Calculated properties

## La2InO2 [I4/mmm], -1.6% biaxial strain in the (001) plane
r²SCAN results
density of states within about 0.2 eV of the Fermi level: 0.802 states/eV per atom
energy relative to the unstrained cell: 3.877 meV/atom
mean in-plane stress, positive in tension: -1.906 GPa

## Fe<sub>5</sub>PtNi<sub>2</sub> [No. 139]
AM05 results
density of states within about 0.2 eV of the Fermi level: 0.935 states/eV per atom
spin polarisation near the Fermi level: -57.90 %
largest spin moment on one atom: 2.589 μB

## Ca<sub>2</sub>HfTiO<sub>6</sub> [No. 87], at 6 GPa
GW (G0W0@r2SCAN) results
computed band gap: 5.0 eV

## Mn<sub>2</sub>NbS<sub>4</sub> [No. 12]
TM results
computed band gap: 0.0 eV

## USn3 [P4/mmm]
GGA-PBEsol results
volume: 24 Å³ per atom
lab value: USn3 (Pm-3m): volume = 24.49 Å³/atom (diffraction)

## TaPt2Se4STe [Cm]
HSE06 results
remark: doubtful: it includes the strain energy of another functional's geometry
formation energy: -0.5 eV per atom

## HfZrI4Cl2 [C2], -1% biaxial strain in the (001) plane
rev-vdW-DF2 results
remark: doubtful
density of states within about 0.2 eV of the Fermi level: 0.516 states/eV per atom

## TiAu<sub>4</sub> [No. 87], (001) in-plane biaxial strain of +1%
r²SCAN results
energy relative to the unstrained cell: 0.862 meV/atom
mean in-plane stress, positive in tension: 0.855 GPa

## SnSi<sub>2</sub>O<sub>6</sub> [No. 21]
r²SCAN results
hole mass (harmonic mean over directions): 1.955 m_e

## Cs<sub>2</sub>PdHg<sub>2</sub>Cl<sub>8</sub> [No. 12]
GGA-PBEsol results
volume: 29 Å³ per atom

## RbKMoCl<sub>4</sub>Br<sub>2</sub> [No. 5], uniaxially strained by -1.2% along [001]
MACE-MPA-0 (machine-learned potential) results
volume: 32 Å³ per atom

## FeIr4Si2 [R-3m]
BLYP results
density of states within about 0.2 eV of the Fermi level: 0.461 states/eV per atom
spin polarisation near the Fermi level: -25.43 %
largest spin moment on one atom: 2.905 μB

## CrFe3 [Pm-3n]
HSE06 results
remark: doubtful
computed band gap: 0.0 eV

## Ni<sub>5</sub>Cu<sub>3</sub> [No. 65]
LDA results
net magnetic moment: 0.2 μB per atom

## Pt<sub>3</sub>Ni [No. 123], uniaxially strained by -0.8% along [001]
r²SCAN results
density of states within about 0.2 eV of the Fermi level: 0.807 states/eV per atom
mean Fermi velocity: 4.891 10⁵ m/s
spin polarisation near the Fermi level: -25.47 %
largest spin moment on one atom: 1.055 μB
energy relative to the unstrained cell: 0.528 meV/atom
uniaxial stress, positive in tension: -1.460 GPa

## Cu2 Hg1 Sn1 Te4 [Ama2]
HSE06 results
energy relative to the I-42m order: 13.77 meV/atom

## Nb8CuNi3Al12 [R-3m]
GGA-PBEsol results
formation energy: -0.5 eV per atom

## C<sub>10</sub>H<sub>6</sub>O<sub>6</sub> [No. 15], at 0.5 GPa
PET-OMAD-S+D3(BJ) (machine-learned potential) results
lowest optical phonon at the zone centre (negative if imaginary): 58.98 cm⁻¹

## Rb<sub>2</sub>K<sub>2</sub>SnBi<sub>2</sub> [No. 166]
GGA-PBEsol results
volume: 49 Å³ per atom

## Hg<sub>5</sub>ZnS<sub>4</sub>TeSe [No. 6], at 2 GPa
GGA-PBEsol results
computed band gap: 0.0 eV

## Al3Y3AgCuIn [P-6]
PET-MAD-S 1.6 (machine-learned potential) results
bulk modulus: 77 GPa

## TaMo<sub>8</sub> [No. 139]
r²SCAN results
computed band gap: 0.0 eV

## Ni<sub>2</sub>BiSbAs<sub>2</sub> [No. 4]
GGA-PBEsol results
formation energy: -0.2 eV per atom

## IrCu<sub>5</sub> [No. 155], (10-10) in-plane biaxial strain of -2.25%
r²SCAN results
lattice constant c: 12.38 Å
density: 11.89 g/cm³
mean distance to the nearest neighbour: 2.527 Å
shortest distance from Ir to its first shell of neighbours: 2.541 Å
longest distance from Ir to its first shell of neighbours: 2.622 Å
strain normal to the (10-10) plane: 2.886 %